Computed values

AlSb in F-43m, (110) surface, 11.0 Å film by HSE06@PBE -> electron affinity χ 4.04 eV; vs measured: electron affinity 3.6 eV (single crystal, (110) face, 300 K)
trigonal Nb6C5N in P-31m, #162 by GGA-PBE -> formation energy -0.62 eV per atom
monoclinic GeSi2N4 in P21/m, #11 by GGA-PBEsol -> unit-cell parameter a 7.744 Å, lattice parameter b 2.966 Å, unit-cell parameter c 7.775 Å, density 3.955 g/cm^3, average distance from each atom to its closest neighbor 1.749 Å, angle β between the conventional lattice vectors a and c 119.6 °
TaMoCN in P3m1 by r²SCAN -> density of states N(E) averaged over approximately E_F ± 0.4 eV 0.314 states/eV per atom
orthorhombic Y2O3 in Pbcn, #60 by GGA-PBEsol -> V/N 13.8 Å^3/atom; vs measured: Y2O3 (Ia-3): volume 14.89 Å³/atom (diffraction)
orthorhombic SnGe3 in Fmm2, #42, neutral Sn-on-Ge antisite defect (SnGe) (next to 2 Ge and 2 Sn), 32-atom cell, Sn-rich by GGA-PBEsol -> E_form 0.36 eV
(11-20)-oriented AlB2-type ZrB2 surface, 7.9 Å film by LDA (remark: doubtful: it includes the strain energy of another functional's geometry) -> surface energy γ 3.94 J/m^2
(010)-oriented monoclinic LaY3O6 surface in Cm, #8, 5.5 Å film by GGA-PBE (remark: doubtful: it includes the strain energy of another functional's geometry) -> surface energy γ 1.32 J/m^2
orthorhombic AlBN2 in Pmc21, #26, Si-for-B substitution (SiB), 1 in 16 by PBE+D4 (remark: doubtful: it includes the strain energy of another functional's geometry) -> substitution energy E_sub 1.49 eV
orthorhombic Fe8SeSTe6 in Amm2, #38 by GGA-PBE (remark: doubtful) -> formation energy -0.12 eV per atom
Ta2O5 in Pbam, neutral Ta interstitial, 28-atom cell by RPBE -> calculated width of the largest electronic gap close to E_F 1.764 eV, calculated occupied-unoccupied gap 0.144 eV; vs measured: undoped Ta2O5 (phase not stated): band gap 4.2 eV (300 K)
RbAu5 in P6/mmm by AM05 -> calculated band gap 0.00 eV